DFT results

Within optB88-vdW, a neutral Ge vacancy in diamond-cubic Ge in Fd-3m (32-atom cell) is found to have a DOS within ~0.4 eV of E_F of 0.235 states/eV per atom.
Within PBE+D3(BJ), SiSn in R3m (remark: doubtful) is found to have a DOS within ~0.4 eV of E_F of 0.109 states/eV per atom.
Within GGA-PBEsol, a (11-20) slab of zinc silicon nitride (ZnSiN2) in No. 156 (4.6-Å-thick slab) is found to have a valence band maximum below the vacuum level of 5.62 eV.
Within B3LYP, SnTiSe4O12 in No. 2 (remark: doubtful: it includes the strain energy of another functional's geometry) is found to have a mixing energy relative to SnSe2O6 and TiSe2O6 in the P21/c structure of 1.234 meV/atom.
Within PET-OMat-S (machine-learned potential), a neutral Ni monovacancy (V_Ni) in NiMnP in No. 189 (27 atoms per supercell, pure elements as reference) is found to have a formation energy of 0.96 eV.
A neutral O monovacancy (V_O) (site 2 of 4) in ScLuSi2O7 in No. 5 (33 atoms per supercell) was studied in GGA-PBEsol, where its maximum host-atom displacement equals 0.469 Å.
TaLu2AsO8 in No. 8 was studied in PBE0@PBE, where its theoretical energy band gap equals 5.37 eV.
Within GGA-PBEsol, a neutral Nb monovacancy (V_Nb) in ordered Ta0.5Nb0.5P in No. 44 (36 atoms per supercell, pure elements as reference) (remark: doubtful: it includes the strain energy of another functional's geometry) is found to have a formation energy of 4.90 eV.
Within r2SCAN+D3(BJ), a sheet of stannic fluoride (SnF4) in No. 139 (N = 3 layers) is found to have a ⟨d_NN⟩ of 1.952 Å, a vertical height h between the lowest and highest atoms of 11.51 Å and a mean layer spacing of 3.875 Å.
Within r²SCAN, a (11-20) slab of In3NP2 in No. 156 (3.9-Å-thick slab) is found to have a surface energy σ of 0.48 J/m^2.
Within PBE+D3(BJ), a sheet of hexagonal gallium monosulfide (N = 2 layers) is found to have a valence band maximum below the vacuum level of 5.96 eV. Experiment gives GaS (P63/mmc) an ionisation energy of 6.5 eV.
Cd5S2Se2Te in No. 44 was studied in Stillinger-Weber (force field), where its wavenumber of the lowest-lying optical phonon at the Brillouin zone centre (negative if imaginary) equals 60.18 1/cm.
Within GGA-PBE, a (110) slab of anatase-type zirconium(IV) oxide (7.0-Å-thick slab) is found to have a valence band maximum below the vacuum level of 5.77 eV.
A (001) slab of Ni3Fe2Mn in No. 10 (12.2-Å-thick slab) was studied in DFT-LDA, where its work function Φ equals 4.95 eV.
Within HSE06@PBE, Ga2AlN3 in P3m1 is found to have a theoretical widest gap in the density of states around E_F of 3.438 eV and a theoretical energy gap between occupied and unoccupied states of 3.438 eV. In experiments on Ga2AlN3 (alloy, P63mc), the band gap is 4.09 eV (film, photoluminescence peak).
A neutral Ge-on-Ti antisite in TiVGe2Si2 in F222 (36-atom cell) was studied in r²SCAN, where its average outward displacement of the defect's nearest neighbors equals 0.069 Å and its maximum host-atom displacement equals 0.128 Å.